Simulation summary

We ran r²SCAN on PaSiB (P-6m2) and found that its cell volume per atom is 15.1 Å3/atom.

When Ca2Cu4Sn3Ge (P-4m2) is calculated with r²SCAN, the cell volume per atom is 20.1 Å3/atom.

We ran r²SCAN+rVV10 on CsYTiS4 (P21/m) and found that its cell volume per atom is 28.0 Å3/atom.

When CaBeB2O5 (P21/c) is calculated with r²SCAN, the cell volume per atom is 9.1 Å3/atom. Experiment gives it a volume of 9.16 Å³/atom (diffraction).

We ran r²SCAN+rVV10 on BaAgScSe3 (P21/m) and found that its cell volume per atom is 25.5 Å3/atom.

When ordered Ba1.5Sr0.5PaN3 (C2/m) is calculated with r²SCAN, the cell volume per atom is 19.0 Å3/atom.

When CsBrO4 (I41/amd) is calculated with r²SCAN, the cell volume per atom is 20.2 Å3/atom. In the lab, it shows a volume of 20.42 Å³/atom (diffraction).

When chalcophanite (ZnMn3O7·3H2O) is calculated with r²SCAN+U+rVV10, the cell volume per atom is 8.3 Å3/atom. Experimentally, it has a volume of 8.52 Å³/atom (diffraction).

We ran r²SCAN+rVV10 on C26H24N6O4 (P-1) and found that its cell volume per atom is 9.1 Å3/atom.

When Sr8GaGe2 (C2/m) is calculated with r²SCAN, the cell volume per atom is 37.5 Å3/atom.

We ran r²SCAN on LiBi(BO3)2 (R-3) and found that its cell volume per atom is 10.2 Å3/atom.

When CsTbBeSe3 (Cmcm) is calculated with r²SCAN+rVV10, the cell volume per atom is 28.7 Å3/atom.

When CoPdPt2 (P4/mmm) is calculated with r²SCAN, the cell volume per atom is 14.2 Å3/atom.

We ran r²SCAN on PdV2S5 (C2/m) and found that its cell volume per atom is 17.6 Å3/atom.

We ran r²SCAN on BaSc2Sn2O (P4/mmm) and found that its cell volume per atom is 23.6 Å3/atom.

We ran r²SCAN+rVV10 on Sr3Pa2PuAs6 (C2/m) and found that its cell volume per atom is 27.8 Å3/atom.

When RbGeI3 (Pm-3m) is calculated with r²SCAN+rVV10, the cell volume per atom is 40.0 Å3/atom. Measurements on it find a volume of 43.07 Å³/atom (diffraction).

When Pb5Mn3Cl16 (Cm) is calculated with r²SCAN+U+rVV10, the cell volume per atom is 29.2 Å3/atom.

When EuTa2O6 (P4/mmm) is calculated with r²SCAN, the cell volume per atom is 13.7 Å3/atom. As measured, EuTa2O6 (Pmmm) has a volume of 13.02 Å³/atom (diffraction).

When Na2Nb4O7(SeO3)4 (P-1) is calculated with r²SCAN, the cell volume per atom is 14.4 Å3/atom.

When C7H6O4S3 (P21/c) is calculated with r²SCAN+rVV10, the cell volume per atom is 11.6 Å3/atom.

When Cs2CuAuCl6 (I4/mmm) is calculated with r²SCAN+rVV10, the cell volume per atom is 27.0 Å3/atom.

We ran r²SCAN+U on W2O2(PO4)(P2O7) (P-1) and found that its cell volume per atom is 14.5 Å3/atom.

When Cs4U(SCN)8 (P4/n) is calculated with r²SCAN+rVV10, the cell volume per atom is 26.3 Å3/atom.